Calculated properties

Be2PN3 [Cmc21, no. 36]
functional: AM05
calculated min. direct gap: 4.937 eV

La3LuO6 [P3m1], +1.2% uniaxial strain along [0001]
functional: DFT (PBEsol)
E_strain: 0.676 meV/atom
stress along the uniaxial loading direction (positive for tension): 1.202 GPa

Hf2Al [P63/mmc]
functional: DFT (PBEsol)
bulk modulus B: 119 GPa

CoAu3 [R-3m]
functional: EAM (force field)
G_VRH: 36.70 GPa
E_Hill: 102.9 GPa
elastic constant C11: 239.9 GPa
elastic constant C12: 152.2 GPa
elastic constant C13: 136.3 GPa
elastic constant C33: 239.2 GPa

ZnTe [F-43m], -1.2% uniaxial strain along [110]
functional: DFT (PBEsol)
volume per atom: 27.8 Å3/atom
observed: unstrained ZnTe (F-43m): volume = 28.22 Å³/atom (diffraction)

Ge2SiC [P-4m2, no. 115], at 6 GPa
functional: SOGGA11
density of states within about 0.2 eV of the Fermi energy: 0.096 states/eV per atom

SnZn2Zr3 [P4/mmm, no. 123]
functional: rev-vdW-DF2
density of states within about 0.4 eV of the Fermi energy: 0.773 states/eV per atom

Mg3BaO4 [Pm-3m, no. 221]
functional: r²SCAN+D4
electron effective mass m*: 0.27 mₑ

calcium gallate (CaGa2O4) [Cmcm, no. 63]
functional: r²SCAN+D3(BJ)-ATM
softest optical mode frequency at q = 0 (negative if unstable): 24.33 cm^-1
average high-frequency dielectric constant: 4.040
mean long-wavelength refractive index: 2.010
observed: CaGa2O4 (phase not stated): refractive index = 1.778 (at 589 nm, greatest principal value)

Hf2Na2O5 [C2/m, no. 12]
functional: optB88-vdW
calculated min. direct gap: 3.534 eV

Bi3AuCu2Sr6 [Immm, no. 71]
functional: PET-MAD-S 1.6 (machine-learned potential)
bulk modulus B: 30 GPa

Zr5HfN2 [C2, no. 5]
functional: DFT (PBEsol)
density of states within about 0.4 eV of the Fermi energy: 0.720 states/eV per atom
G_VRH: 66.50 GPa
E_Hill: 173.2 GPa
maximum zone-centre phonon frequency ω_max of the modelled cell: 516.8 cm^-1
E_mix (ref. Hf3N and Zr3N, both P6322): 0.16 meV/atom
Poisson's ratio (Voigt–Reuss–Hill average): 0.302

Zr4CN [I-4m2, no. 119]
functional: r2SCAN meta-GGA
calculated bandgap energy: 0.00 eV

Al2PN [P4/mmm, no. 123]
functional: HISS
remark: doubtful: the cell and its end members may not have kept one structure
E_mix (ref. AlN and AlP, both Fm-3m): 703.5 meV/atom

In3Co2Hf3 [P-62m, no. 189]
functional: r2SCAN meta-GGA
density of states within about 0.2 eV of the Fermi energy: 0.460 states/eV per atom

NiCoB2 [Amm2, no. 38], at 4 GPa
functional: r2SCAN meta-GGA
volume per atom: 7.6 Å3/atom

TaBa2ScO6 [Amm2, no. 38]
functional: DFT (PBEsol)
softest optical mode frequency at q = 0 (negative if unstable): 77.79 cm^-1
average high-frequency dielectric constant: 5.070
mean phonon thermal conductivity κ_ph at a temperature of 300 K: 5.105 W m⁻¹ K⁻¹
κ_l,avg (300 K, no isotope scattering): 5.115 W m⁻¹ K⁻¹
mean long-wavelength refractive index: 2.252

Ta5Re [P4/mmm]
functional: SevenNet-l3i5 (machine-learned potential)
softest optical mode frequency at q = 0 (negative if unstable): 58.93 cm^-1

NbInTlCsTe4 [I222, no. 23]
functional: r2SCAN meta-GGA
volume per atom: 40.0 Å3/atom

marcasite-type iron diselenide [Pnnm, no. 58], (010) plane strained biaxially by +1%
functional: r2SCAN meta-GGA
E_strain: 3.041 meV/atom
mean in-plane stress σ_∥ (positive = tensile): 3.026 GPa

Bi2Sc6SbS3 [C2/m, no. 12]
functional: PET-MAD-S 1.6 (machine-learned potential)
formation energy from the elements: -1.47 eV per atom

Ca2SF2 [P-3m1, no. 164]
functional: PET-MAD-S 1.6+D3(BJ) (machine-learned potential)
formation energy from the elements: -3.60 eV per atom

InGeTe2 [R-3m]
functional: optB86b-vdW
density of states within about 0.2 eV of the Fermi energy: 0.438 states/eV per atom
mean Fermi velocity ⟨v_F⟩: 7.112 10⁵ m/s

chalcopyrite silver gallium sulfide [I-42d, no. 122]
functional: DFT (PBEsol)
remark: doubtful
average high-frequency dielectric constant: 7.544
mean long-wavelength refractive index: 2.747
observed: electronic permittivity = 5.7 (optical reflectivity), refractive index = 2.4 (chalcopyrite, mid-infrared)